β-AgI: theory against experiment

Static dielectric constant: calculated: r2SCAN and r2SCAN+rVV10 6.22; GGA-PBE 7.308; r²SCAN 6.4 | expt.: 7 (β, wurtzite)
Bulk modulus: calculated: r²SCAN 29 GPa; HSEsol 31.4 GPa; vdW-DF3-opt2 30.7 GPa; RPBE 19.3 GPa; vdW-DF-cx 31.5 GPa; revPBE 20.7 GPa; MS2 29.2 GPa; MACE-MPA-0+D3(BJ) (machine-learned potential) 30.06 GPa; rev-vdW-DF2 29.8 GPa; HSE 25.6 GPa; r2SCAN+D4 30.8 GPa; GGA-PBE 25.9 GPa; GGA-PBEsol 34.14 GPa; PBE0 25.9 GPa | expt.: 24 GPa (β); 23.84 GPa (wurtzite, 298 K, adiabatic, Hill average of measured single-crystal constants, ultrasonic pulse)
C44: calculated: AM05 6.2 GPa; LDA 4.4 GPa; HSE06+D3 3.4 GPa; GGA-PBEsol 5.48 GPa; r2SCAN0 4.4 GPa; r²SCAN 4.1 GPa; vdW-DF-cx 3.8 GPa; rev-vdW-DF2 3.7 GPa; PBE0 4.9 GPa; HSEsol 5.2 GPa; HSE 4.9 GPa; GGA-PBE 5.2 GPa; rVV10 3.3 GPa; BEEF-vdW 3.9 GPa | expt.: 3.73 GPa (β, single crystal, 298 K, constant electric field); 3.7 GPa (wurtzite, 298 K)
Band gap: calculated: PW91 1.33 eV; GGA-PBEsol 1.23 eV; PBEsol-1/2, on the r2SCAN+rVV10 structure 3.15 eV; r²SCAN 1.86 eV; LDA 1.09 eV; PBE0, on the r2SCAN+rVV10 structure 3.19 eV; GLLB-SC, on the r2SCAN+rVV10 structure 2.56 eV; vdW-DF2 1.10 eV; mTASK, on the r2SCAN+rVV10 structure 3.19 eV; HSE 2.53 eV; r2SCAN0, on the r2SCAN+rVV10 structure 3.48 eV; GGA-PBE 1.37 eV; GLLB-SC 2.54 eV; optB86b-vdW 1.25 eV | expt.: 2.8 eV
C66: calculated: r²SCAN 4.5 GPa; optB86b-vdW 4.1 GPa; GGA-PBE 5.8 GPa; LAK 4.8 GPa; revTPSS 4.5 GPa; RPBE 5.6 GPa; B3LYP 6 GPa; GGA-PBEsol 6.2 GPa; BLYP 5.8 GPa; revPBE 5.7 GPa; HSE 5.3 GPa; r2SCAN+rVV10 3.5 GPa; PBE0 5.3 GPa; LDA 6.8 GPa | expt.: 3.99 GPa (wurtzite, 298 K)
C11: calculated: vdW-DF3-opt2 37 GPa; r2SCAN+rVV10 and r2SCAN 37 GPa; r²SCAN 35.2 GPa; r2SCAN+D4 36.7 GPa; PBE0 33.6 GPa; BLYP 29.1 GPa; HSE06+D3 37.4 GPa; MACE-MPA-0+D3(BJ) (machine-learned potential) 35.2 GPa; GGA-PBE 34.5 GPa; LDA 47.86 GPa; HSE 33.3 GPa; RPBE 27.7 GPa; rVV10 34.8 GPa; GGA-PBEsol 42.89 GPa | expt.: 29.3 GPa (β, single crystal, 298 K, constant electric field)
Density: calculated: optB86b-vdW 5.59 g/cm³; r2SCAN+rVV10 5.63 g/cm³; HSEsol 5.7 g/cm³; r²SCAN 5.48 g/cm³; GGA-PBE 5.353 g/cm³; GGA-PBEsol 5.815 g/cm³; r2SCAN+D4 5.58 g/cm³ | expt.: 5.69 g/cm³ (iodyrite, hexagonal, specific gravity)
C33: calculated: r2SCAN0 39.3 GPa; HSE 37.9 GPa; r2SCAN+rVV10 and r2SCAN 42.7 GPa; r2SCAN+D4 41.8 GPa; HSE06+D3 45.3 GPa; PBE0 38.2 GPa; r²SCAN 39.6 GPa; vdW-DF-cx 43.1 GPa; MACE-MPA-0+D3(BJ) (machine-learned potential) 42.81 GPa; r2SCAN+D3 42.4 GPa; r2SCANh 39.9 GPa; optB86b-vdW 41.7 GPa; GGA-PBE 39.1 GPa; revPBE 33.4 GPa | expt.: 35.4 GPa (wurtzite, 298 K)
Lattice constant c: calculated: PBE0 7.637 Å; optB86b-vdW 7.564 Å; LDA 7.331 Å; r2SCAN+D3 7.55 Å; GGA-PBE 7.662 Å; HSEsol 7.489 Å; vdW-DF3-opt2 7.554 Å; GGA-PBEsol 7.449 Å; HSE 7.644 Å; r2SCAN-L 7.633 Å; revPBE 7.802 Å; rev-vdW-DF2 7.59 Å; optB88-vdW 7.637 Å; r²SCAN 7.596 Å | expt.: 7.49 Å (hexagonal, X-ray diffraction); 7.494 Å (wurtzite, 298 K); 7.509 Å (hexagonal)
Poisson's ratio: calculated: r2SCAN+rVV10 0.44; BLYP 0.363; r2SCAN+D4 0.43; LDA 0.418; r2SCANh 0.415; vdW-DF2 0.415; r²SCAN 0.419; GGA-PBEsol 0.412; r2SCAN0 0.414; PBE0 0.398; GGA-PBE 0.391; HSE06+D3 0.442; HSE 0.396; revTPSS 0.416 | expt.: 0.4 (β); 0.413 (wurtzite, 298 K, Hill average of measured single-crystal constants, ultrasonic pulse)